{"formula": "orthorhombic La3Ru", "sg": "Pnma", "xc": "DFT (PBE)", "E_f [eV per atom]": -0.22}
{"formula": "triclinic Sr2CoSbO6", "sg": "P-1", "xc": "r2SCAN meta-GGA", "density [g/cm³]": 6.06, "decomposition energy ΔEd (compound minus competing phases) [meV/atom]": 28, "atomisation energy per atom [eV per atom]": 5.02}
{"formula": "H2N–Si–O–Si(O)–OCH3 dimers at +2% strain", "xc": "DFT (PBE)", "strain and steric energy penalty [eV per dimer]": 0.18, "ionization energy [eV]": 3.91}
{"formula": "monoclinic LaB4N5", "sg": "P21", "xc": "r²SCAN+rVV10", "density [g/cm³]": 3.84, "decomposition energy ΔEd (compound minus competing phases) [meV/atom]": 56, "atomisation energy per atom [eV per atom]": 6.78}
{"formula": "strained Si(111) (+2%) functionalized with ⅔ monolayer of H and ⅓ monolayer of Br", "xc": "DFT (PBEsol)", "E_grafting [eV per site]": -0.254}
{"formula": "VV⁰ in strained 3C-SiC with ε = (+2%, +2%, +2%)", "xc": "VASP (PBE, k-mesh)", "no-phonon line energy [eV]": 0.8570, "Huang–Rhys S factor": 0.863, "linear Stark dipole along the z axis [D]": -1.35}
{"formula": "Mg2(bicyclopentanedicarboxylate)(bicyclopentanedicarboxylate)(pyrazine)", "xc": "Our DFT code (PBE-D3)", "binding energy of NF3 [kJ mol⁻¹]": 16.8, "binding energy of CHF3 [kJ mol⁻¹]": 34.5, "density [g/cm³]": 0.719, "PLD [angstrom]": 4.3}
{"formula": "hexagonal BaAlBO4", "sg": "P63", "xc": "r2SCAN meta-GGA", "density [g/cm³]": 4.46, "decomposition energy ΔEd (compound minus competing phases) [meV/atom]": 29, "atomisation energy per atom [eV per atom]": 6.40}
{"formula": "cubic Ti7N8", "sg": "Fm-3m", "case": "point defect He(i)", "xc": "r2SCAN meta-GGA", "Eb of one added He atom [eV]": -1.10, "effective volume of one added helium atom [Å³]": 2.1, "ΔM_tot of the cell on adding one He atom [μ_B]": 0.00}
{"formula": "Sr4Zn3F14", "sg": "P-62m", "xc": "r2SCAN meta-GGA", "average volume per atom [Å³ per atom]": 13.4, "expt.": "Sr4Zn3F14 (Cm): volume = 13.49 Å³/atom (294 K, diffraction)"}
{"formula": "H2P–Si–NH–Si–OCH3 dimers at +1.5% strain", "xc": "VASP (PBE, half hole)", "N(1s) core-electron binding energy shift [eV]": -1.07}
{"formula": "10^20 cm⁻³ B-doped Si after growth at 900 °C in 10^−2.5 bar of hydrogen followed by an anneal at 400 °C", "xc": "Our DFT code (r²SCAN)", "remark": "an upper limit", "log10 of the number of compensating elementary charges per cm³": 12}
{"formula": "CsCl-type ThBi", "case": "(1 1 0) surface", "xc": "r2SCAN meta-GGA", "γ_surf [J/m2]": 0.68}
{"formula": "trigonal BeGaPTe", "sg": "P3m1", "case": "(11-20) surface", "xc": "r²SCAN+rVV10", "semilocal IP [eV]": 5.23, "semi-local DFT electron affinity (EA) [eV]": 3.74}
{"formula": "ZrTi2B6", "sg": "P6/mmm", "xc": "r2SCAN meta-GGA", "E_f [eV per atom]": -1.06}
{"formula": "orthorhombic Pt2TeSeS2", "sg": "Pmc21", "xc": "r²SCAN+D4", "average volume per atom [Å³ per atom]": 21.7}